First-principles data

formula; symmetry; system; experimental value; method; atomic volume [A^3/atom]
praseodymium tribromide; Cmcm; -; PrBr3 (P63/m): volume = 29.59 Å³/atom (diffraction); r²SCAN+D3(BJ); 30
niobium(IV) oxide; I41/amd; -; NbO2 (I41/a): volume = 11.72 Å³/atom (diffraction); hybrid DFT (HSE06); 12
beta-Mn-type Mo3Al2C; -; -1.5% biaxial strain parallel to (110); -; PET-MAD-S 1.6 (machine-learned potential); 13
La2Fe17; R-3m; +1% biaxial strain parallel to (0001); -; DFT (PBEsol); 13